First-principles data

intermetallic Pa<sub>2</sub>OsIr (space group Amm2) by r2SCAN → calculated band gap E<sub>g</sub> 0.00 eV
PdRb<sub>2</sub>I<sub>2</sub>Br<sub>4</sub> (space group I4/mmm) by PBE → net spin moment 0.00 μ_B/atom
Ba3WB2O9 (space group P1) by r2SCAN → K<sub>0</sub> 57 GPa
Li<sub>6</sub>AlP<sub>3</sub> (lithium aluminum phosphide) (space group Imm2) by LAK → mass density 1.77 g/cm^3, decomposition energy ΔE<sub>d</sub> (compound minus competing phases) 29 meV atom⁻¹
KNaV<sub>2</sub>N<sub>4</sub> (potassium sodium vanadium nitride) (space group Pmma), pair: K Na by a learned potential → lowest two-atom swap energy from a machine-learned potential -0.24 eV, MLIP energy difference (most favourable other ordered configuration in a small cell minus this one) -13 meV atom⁻¹
Sn3Ge2Br8 (space group P3m1) by HSE06 → calculated band gap E<sub>g</sub> 0.43 eV
M-type lutetium tantalate by PBE → volume 12.2 Å^3/atom [experiment: LuTaO4 (P2/c): volume = 11.92 Å³/atom (diffraction)]
Li<sub>2</sub>MnTiO<sub>4</sub> (lithium manganese titanium oxide) (space group I-4m2) by r2SCAN+U → heat of formation -2.59 eV atom⁻¹